According to rSCAN, an isolated sheet of Sn3PbO4 (uniaxial ΔL/L0 = +0.8% along the in-plane direction orthogonal to a shortest lattice vector) has a calculated direct gap Eg,dir of 3.155 eV.
According to PBE0@PBE, MgGeAs2 (I-42d) has a calculated direct gap Eg,dir of 2.041 eV.
At the LAK level, KVO2S (P4mm) shows a calculated direct gap Eg,dir of 1.159 eV.
According to HSE06, Ca2RuH6 (Fm-3m) has a calculated direct gap Eg,dir of 3.987 eV.
At the r2SCAN level, GaInN2 (Cm) (on the lattice of ScInN2) shows a calculated direct gap Eg,dir of 0.679 eV. In experiments on In0.5Ga0.5N (alloy, wurtzite, P63mc), the band gap is 1.75 eV (film, 295 K, optical absorption).
At the LDA level, MgIn2GeO6 (P-6m2) (at 6 gigapascals) shows a calculated direct gap Eg,dir of 0.530 eV.
According to HSE06, an isolated sheet of ordered MoS1.5Se0.5 (in-plane εxx = εyy = +2%) has a calculated direct gap Eg,dir of 1.909 eV.
According to HSE06, Bi2SSeTe (R3m) has a calculated direct gap Eg,dir of 1.292 eV.
At the MS2 level, Ba3WO6 (R-3) shows a calculated direct gap Eg,dir of 3.245 eV.
According to LDA, Ruddlesden-Popper Sr2SnO4 (I4/mmm) has a calculated direct gap Eg,dir of 2.994 eV. In experiments on Sr2SnO4 (Cmce), the optical gap is 4.6 eV (roughly, at an unstated temperature, by optical absorption).
According to GFN1-xTB (tight binding), AgCl (F-43m) has a calculated direct gap Eg,dir of 2.646 eV. Measurements on AgCl (Fm-3m) find a smallest direct gap of 5.1 eV (roughly, at an unstated temperature, from the absorption edge).
At the HSE06@PBE level, Ge5Si9 (Cm) ([001], [010] shear strain component = +3.6%) shows a calculated direct gap Eg,dir of 1.585 eV.